First-principles data

Q: What does PBEsol give for the Y-Rh-Ag compound Y$_{3}$Rh$_{2}$Ag (P4/mmm) (ε$_{biax}$ = +1.5% in the (001) plane, all other strains zero) (remark: without LO-TO splitting)?
A: The top optical phonon is 191 cm-1.

Task: estimate the r2SCAN result for In$_{3}$Ga$_{2}$Al$_{2}$P$_{7}$ (indium gallium aluminum phosphide) (I$\bar{4}$m2) (fixed In$_{3}$Ga$_{2}$Al$_{2}$As$_{7}$ cell).
Answer: calculated smallest direct gap 1.117 eV

Q: What does HSE06 give for the W-V-Ru compound WVRu$_{6}$ (P$\bar{6}$m2)?
A: The energy of formation is -0.1 eV/atom.

Q: What does SevenNet-l3i5 (machine-learned potential) give for NiSi (nickel monosilicide) (P4/nmm) (remark: without LO-TO splitting)?
A: The top optical phonon is 396 cm-1.
In the lab, NiSi (Pnma) shows a highest zone-centre phonon of 398 cm⁻¹ (film, Raman scattering at room temperature).

Q: What does HSE06 give for Ti4AlGeN2 (P-6m2)?
A: The density of states within about 0.2 eV of the Fermi level is 0.348 states/eV per atom.

Task: estimate the PBEsol result for Ba$_{2}$ZnAgN (barium zinc silver nitride) (P4/mmm).
Answer: resistivity times mean free path, ρλ (in the basal plane) 19.14 10⁻¹⁶ Ω m², resistivity times mean free path, ρλ (along c) 9.001 10⁻¹⁶ Ω m², Poisson's ratio (Hill average) 0.283, longitudinal speed of sound in a polycrystal 3.538 km/s, transverse speed of sound in a polycrystal 1.948 km/s and elastic Debye temperature 221.4 K

Task: estimate the PET-MAD-S 1.6 (machine-learned potential) result for the Nb-Pt compound Nb$_{2}$Pt (I4/mcm) (at p = 12 GPa).
Answer: volume 17 Å³/atom

Task: estimate the r2SCAN result for SrAcGaO4 (I4mm).
Answer: lowest optical phonon at the zone centre (negative if imaginary) 97.29 cm⁻¹, mean electronic relative permittivity 4.085, long-wavelength refractive index (mean over directions) 2.021 and birefringence (extraordinary less ordinary index) 0.010